hybrid DFT (HSE06) predicts that tetragonal Ba₂CdSe₂F₂ in No. 115 ([100]–[001] shear strain: +2.4%) has a mean distance to the nearest neighbour of 2.653 Å, a shortest distance from Ba to its first shell of neighbours of 2.624 Å and a longest distance from Ba to its first shell of neighbours of 2.654 Å.

DFT (LDA) gives monoclinic Pb₃Zn₃S₂Se₄ in No. 8 a theoretical smallest direct gap of 1.129 eV.

DFT (r2SCAN) gives orthorhombic ordered Ti₂PtSi₁.₅Ge₀.₅ in No. 38 a density of states within about 0.2 eV of the Fermi level of 0.575 states/eV per atom.

mBEEF predicts that orthorhombic CrMn₃Ni₂ in No. 38 (12 GPa) has a theoretical band gap of 0.00 eV.

PBEsol+SOC predicts that tetragonal HfMnPt₂ in No. 123 has a net moment of 0.73 μB/atom.

DFT (LDA) predicts that C6N6S3 in P21/m has a hole mass (harmonic mean over directions) of 2.870 m_e.

DFT (r2SCAN) predicts that rhombohedral NaScAg₂Cl₆ in No. 146 (6 GPa) (remark: doubtful: two programs disagree under PBEsol) has a hole mass (harmonic mean over directions) of 4.940 m_e.

DFT-PBEsol predicts that orthorhombic CO₂ in No. 20 has a density of 3.080 g/cm³, a mean distance to the nearest neighbour of 1.383 Å, a lattice constant a of 3.896 Å, a lattice constant b of 7.166 Å, a lattice constant c of 6.799 Å and a mean distance from the C site to its 4 nearest neighbours of 1.392 Å. In the lab, CO2 (solid, Pa-3) shows a density of 1.627 g/cm³ (143 K).

DFT-PBEsol predicts that tetragonal CaTiIrAl in No. 93 has an energy of formation of -0.32 eV/atom.

PET-OMAD-S (machine-learned potential) predicts that cubic Ca₂Ta₂O₇ in No. 227 has a volume of 12.8 Å³/atom. Experiment gives it a volume of 12.67 Å³/atom (diffraction).

DFT (r2SCAN) predicts that geikielite (MgTiO₃) (uniaxial strain ∥ [0001]: -3%) has a volume of 10.0 Å³/atom. Experimentally, unstrained MgTiO3 (R-3) has a volume of 10.25 Å³/atom (diffraction).

hybrid DFT (HSE06) predicts that orthorhombic PbCO₃ in No. 59 (remark: doubtful: it includes the strain energy of another functional's geometry) has an energy of formation of -1.32 eV/atom. In experiments on PbCO3 (orthorhombic, Pnma), the formation enthalpy is -699.1 kJ/mol (298 K).